PBE, from the optical spectrum run on Mg₂PtCd (Fm-3m, No. 225), wavelength: 633, thickness: 10 finished: conduction-electron plasma energy = 7.52 eV
r2SCAN run on rock-salt EuS finished: cell volume per atom = 25.3 A^3/atom; vs observed: volume = 26.58 Å³/atom (diffraction)
r2SCAN run on Zr₃TiO₈ (P1, No. 1) finished: static εr = 23.1
HSE06 run on FeTiTe (F-43m, No. 216) finished: calculated VBM–CBM gap = 2.03 eV
HSE06 run on BiSeCl (Pnma) finished: calculated smallest direct gap = 2.19 eV
rev-vdW-DF2 run on InCl₃ (C2/m, No. 12) finished: magnetic moment per atom = 0.00 Bohr magnetons per atom
r2SCAN run on RbBiSbF₇ (Pmn2₁, No. 31) finished: cell volume per atom = 17.6 A^3/atom
r²SCAN+rVV10 run on Th₂N₂ClF (P4mm, No. 99) finished: D_calc = 8.46 g/cc, cohesive energy per atom = 6.80 eV/atom